Simulation summary

At the r2SCAN+SOC level, the TaMoSi₂C₄(112̄0) surface (P3m1) (4.7 Å film) shows a theoretical band gap of 0.00 eV.
According to PBEsol+D3(BJ), a (110) film of CaCuBi (about 9 Å thick, with Mg for the outermost Ca) (remark: doubtful: the gap is so narrow that the bands may be crossed or inverted) has a theoretical band gap of 0.03 eV.
At the r2SCAN meta-GGA level, Ta2Nb2CrN5 (I4mm) (remark: not the ground state) shows a theoretical band gap of 0.00 eV.
At the HSEsol level, Pt₃Pd₇ (C2/m) shows a theoretical band gap of 0.00 eV.
At the HISS level, BaAl₂Ga₂O₇ (P6₃/m) shows a theoretical band gap of 6.89 eV.
According to HSE06 hybrid DFT, the (010) surface of YSc2Hf3N6 (C2/m) (9.6 Å film) has a theoretical band gap of 0.00 eV.
At the HSE06 hybrid DFT level, Ca₃Ir₂Ge₄ (C2/m) shows a theoretical band gap of 0.00 eV.
At the HSEsol level, Hf3InP (Cmcm) shows a theoretical band gap of 0.00 eV.
At the r2SCAN meta-GGA level, BaMgY₂O₅ (Immm) shows a theoretical band gap of 3.48 eV.
At the r2SCAN meta-GGA level, the (10-10) surface of MgLaZn (P-62m) (12.7 Å film) shows a theoretical band gap of 0.00 eV.
At the DFT (PBEsol) level, the Cd₄MnS₄Se(1 0 0) surface (I4̄) (13.8 Å film) shows a theoretical band gap of 0.43 eV.
When Li2TiTeO6 (Pnn2) is measured, the band gap is 3.67 eV. According to PBE0, Li₂TiTeO₆ (R3) has a theoretical band gap of 5.39 eV.